rVV10 gives Au2N2C2SO in Pm (ε_biax = +1% in the (001) plane) (remark: without LO-TO splitting) an ω_max(Γ) of 2162 cm^-1.
PET-OMAD-S (machine-learned potential) predicts that Pt2CdCu in P4mm (remark: without LO-TO splitting) has an ω_max(Γ) of 211 cm^-1.
Measurements on unstrained SrWO4 (I41/a) find a highest zone-centre phonon of 921 cm⁻¹ (room-temperature Raman scattering). DFT (r2SCAN) gives scheelite SrWO4 (under uniaxial strain of +1.5% in the [110] direction, other dimensions fixed) (remark: without LO-TO splitting) an ω_max(Γ) of 929 cm^-1.
PET-OMat-S (machine-learned potential) predicts that Li2N3Br in P4/mbm (remark: without LO-TO splitting) has an ω_max(Γ) of 2207 cm^-1.
DFT (r2SCAN) gives Au2HPS4 in P1 (ε_biax = +2% in the (001) plane) (remark: without LO-TO splitting) an ω_max(Γ) of 2606 cm^-1.
hybrid DFT (HSE06) gives ZnSiO3 in P-1 (remark: without LO-TO splitting) an ω_max(Γ) of 977 cm^-1.
In experiments on unstrained Pb3O4 (minium, P42/mbc), the highest zone-centre phonon is 548 cm⁻¹ (powder, 295 K, micro-Raman). DFT (PBEsol) predicts that Pb3O4 in Pbam (ε_biax = +0.75% in the (100) plane) (remark: without LO-TO splitting) has an ω_max(Γ) of 489 cm^-1.
DFT (PBEsol) predicts that MgZn2SSe2 in I-4m2 (ε_biax = +1% in the (100) plane) (remark: without LO-TO splitting) has an ω_max(Γ) of 335 cm^-1.
When LiN3 (C2/m) is measured, the highest zone-centre phonon is 2092 cm⁻¹ (infrared-active asymmetric azide stretch). BLYP+D3(BJ) gives LiN3 in R-3m (remark: without LO-TO splitting) an ω_max(Γ) of 2109 cm^-1.
rVV10 predicts that 1T-SiTe2 in P-3m1 (-1% uniaxial strain along [11-20]) (remark: without LO-TO splitting) has an ω_max(Γ) of 266 cm^-1.
hybrid DFT (HSE06) predicts that Sc2Co3Ga in R-3m (remark: without LO-TO splitting) has an ω_max(Γ) of 365 cm^-1.
PET-OMat-S (machine-learned potential) gives Rh3Zn2Sb in P-3m1 (+1% uniaxial strain parallel to [11-20]) (remark: without LO-TO splitting) an ω_max(Γ) of 193 cm^-1.
GFN1-xTB (tight binding) gives Ga5N4P in Imm2 (remark: without LO-TO splitting) an ω_max(Γ) of 471 cm^-1.
DFT (PBEsol) gives Ti6Al2N in Fm-3m (remark: without LO-TO splitting) an ω_max(Γ) of 578 cm^-1.
DFT (r2SCAN) gives CsKAuAs in P21/m (pressurized to 2 GPa) (remark: without LO-TO splitting) an ω_max(Γ) of 218 cm^-1.
r²SCAN+D3(BJ) predicts that Al2TeS4 in C2/m (using the Ga2TeS4 cell parameters) (remark: without LO-TO splitting) has an ω_max(Γ) of 545 cm^-1.
N12 predicts that Cd2OSe in P3m1 (pressurized to 1 GPa) (remark: without LO-TO splitting) has an ω_max(Γ) of 413 cm^-1.
DFT (r2SCAN) predicts that L21 MnNi2Sb (remark: without LO-TO splitting) has an ω_max(Γ) of 201 cm^-1.
Experimentally, unstrained Si (4-layer polytype, P63/mmc) has a highest zone-centre phonon of 516 cm⁻¹ (powder, Raman at room temperature). DFT (r2SCAN) predicts that hexagonal diamond Si in P63/mmc (+2% biaxial strain in the (11-20) plane) (remark: without LO-TO splitting) has an ω_max(Γ) of 503 cm^-1.
DFT (PBEsol) gives WMoRhPt in Pmmm (remark: without LO-TO splitting) an ω_max(Γ) of 214 cm^-1.
DFT (PBEsol) predicts that VWGe2Si2 in C2/m (remark: without LO-TO splitting) has an ω_max(Γ) of 379 cm^-1.
DFT (r2SCAN) gives Co2AlSi in Fm-3m (+1.6% (110) biaxial strain, out-of-plane dimension fixed) (remark: without LO-TO splitting) an ω_max(Γ) of 366 cm^-1.
hybrid DFT (HSE06) predicts that In2Si2S3O3 in P1 (remark: without LO-TO splitting) has an ω_max(Γ) of 886 cm^-1.
r²SCAN+D3(BJ) predicts that SnPtS2Se2 in P-3m1 (-1% biaxial strain in the (0001) plane) (remark: without LO-TO splitting) has an ω_max(Γ) of 352 cm^-1.
In the lab, AgGaSe2 (I-42d) shows a highest zone-centre phonon of 252.1 cm⁻¹ (polarised infrared spectroscopy). DFT (PBEsol) gives AgGaSe2 in Pmn21 (remark: without LO-TO splitting) an ω_max(Γ) of 280 cm^-1.
hybrid DFT (HSE06) predicts that HgMn3Se3Te in P3m1 (remark: not the ground state; without LO-TO splitting) has an ω_max(Γ) of 217 cm^-1.
DFT (r2SCAN) gives SrHfIrAl in F-43m (remark: without LO-TO splitting) an ω_max(Γ) of 270 cm^-1.
hybrid DFT (HSE06) predicts that TiRh2 in Cmmm (remark: without LO-TO splitting) has an ω_max(Γ) of 290 cm^-1.
PET-OMAD-S (machine-learned potential) gives Au5Ag in P-62m (+0.75% shear strain between [0001] and [11-20]) (remark: without LO-TO splitting) an ω_max(Γ) of 150 cm^-1.
DFT (PBEsol) gives Ba2LaSbO6 in C2/m (remark: without LO-TO splitting) an ω_max(Γ) of 699 cm^-1.
rVV10 predicts that Zr2SSeTe2 in P3m1 (-0.5% uniaxial strain along [11-20]) (remark: without LO-TO splitting) has an ω_max(Γ) of 275 cm^-1.
PET-OMAD-S (machine-learned potential) predicts that InAlAsBi in Pmmn (remark: without LO-TO splitting) has an ω_max(Γ) of 254 cm^-1.